DFT results

- CrB-type CaSi [Cmcm]: DFT (PBE) (remark: doubtful) mean Fermi velocity 3.435 10⁵ m/s
- YRu2P2 [I4/mmm], +2% uniaxial strain along [001]: DFT (PBEsol) density of states within about 0.2 eV of the Fermi level 0.374 states/eV per atom, energy relative to the unstrained cell 3.890 meV/atom, uniaxial stress, positive in tension 4.098 GPa
- rhombohedral Al4GaN5 [R3m]: PET-MAD-S 1.6 (machine-learned potential) formation energy -1.44 eV per atom
- orthorhombic Ta2TiMoS8 [Pmm2], +0.5% (010) biaxial strain: r²SCAN+D3(BJ) longest distance from Ta to its first shell of neighbours 2.481 Å, strain normal to the (010) plane -0.232 %
- rhombohedral Li2TaNbO6 [R-3], -1.2% (0001) biaxial strain: DFT (PBEsol) energy relative to the unstrained cell 2.745 meV/atom, mean in-plane stress, positive in tension -3.050 GPa
- orthorhombic KScCuO3 [Imm2]: DFT (PBEsol) volume 12.1 Å³ per atom
- In2GaAsSb2 [P3m1], at 4.5 GPa: DFT (LDA) volume 27.7 Å³ per atom
- tetragonal HfZr2MoO8 [P-4m2]: DFT (PBE) largest spin moment on one atom 1.673 μB
- SnSSe, ultrathin sheet, with the lattice vectors of MoSSe: DFT (PBEsol) (remark: doubtful) work function 4.99 eV
- Cs2AgBiBr6 double perovskite: PET-MAD-S 1.6 (machine-learned potential) volume 36.4 Å³ per atom
- cubic BaSnO3 [Pm-3m]: DFT (LDA) Poisson's ratio (Hill average) 0.239, longitudinal speed of sound in a polycrystal 6.422 km/s, transverse speed of sound in a polycrystal 3.759 km/s, elastic Debye temperature 520.1 K; vs measured: Poisson's ratio 0.221 (polycrystal, 95% dense, ultrasonic pulse-echo), longitudinal speed of sound 6150 m/s (cubic, single crystal, 298 K, flux-grown), transverse speed of sound 3333 m/s (cubic, single crystal, 298 K, flux-grown), Debye temperature 497 K (single crystal, calorimetric, flux-grown, undoped)
- MgCd2S3 [P63mc], -1% biaxial strain in the (10-10) plane: HSE06@PBE calculated smallest direct gap 2.502 eV
- monoclinic Cd3Bi2S2Cl8 [C2/m]: PBE+D3 electron effective mass 0.81 electron masses
- tetragonal ZnFeSe2 [P-4m2]: rev-vdW-DF2 magnetic moment 0.00 μB per atom
- monoclinic CoNiAl [Cm], +2% biaxial strain parallel to (001), zero out-of-plane strain: DFT (LDA) density of states within about 0.2 eV of the Fermi level 1.038 states/eV per atom, spin polarisation near the Fermi level -29.34 %, largest spin moment on one atom 0.540 μB
- ZrNBr, sheet, +2% biaxial strain in its plane: hybrid DFT (HSE06) electron affinity 4.34 eV
- HfSnSe2Te2, ultrathin sheet, biaxially strained in plane by -1.5%: PET-MAD-S 1.6 (machine-learned potential) energy relative to the unstrained cell 3.860 meV/atom, mean in-plane stress, positive in tension -0.946 N/m
- monoclinic Ti6CN5 [C2/m], -1.5% (001) biaxial strain: PET-OMat-S (machine-learned potential) energy relative to the unstrained cell 7.870 meV/atom, mean in-plane stress, positive in tension -8.856 GPa
- monoclinic PbSi11 [Cm]: PET-MAD-S 1.6 (machine-learned potential) bulk modulus 78 GPa
- trigonal TiTaTe4 [P-3m1], uniaxial strain ε = -1.5% along [11-20]: PBE+D3(BJ) lattice constant a 3.658 Å, lattice constant c 13.02 Å, density 8.213 g/cm³, mean distance to the nearest neighbour 2.758 Å, shortest distance from Te to its first shell of neighbours 2.733 Å, longest distance from Te to its first shell of neighbours 2.790 Å
- tetragonal YSc2AlN4 [I-4m2], uniaxial strain ε = +1.5% along [100]: DFT (PBE) volume 11.9 Å³ per atom
- orthorhombic La2S3 [Pnma], +0.5% (001) biaxial strain: DFT (LDA) lattice constant a 7.463 Å, lattice constant b 4.113 Å, lattice constant c 15.44 Å, density 5.241 g/cm³, mean distance to the nearest neighbour 2.850 Å, shortest distance from La to its first shell of neighbours 2.835 Å; vs measured: La2S3 (Pnma): a = 7.66, b = 4.22, c = 15.95 Å (diffraction, on the paper's own axes); unstrained La2S3 (type A, Pnma): density 4.93 g/cm³
- Nb4W3Mo [Pm]: PET-MAD-S 1.6 (machine-learned potential) lowest optical phonon at the zone centre (negative if imaginary) 82.76 cm⁻¹
- GaSe, sheet: DFT (PBEsol) lowest optical phonon at the zone centre (negative if imaginary) 49.18 cm⁻¹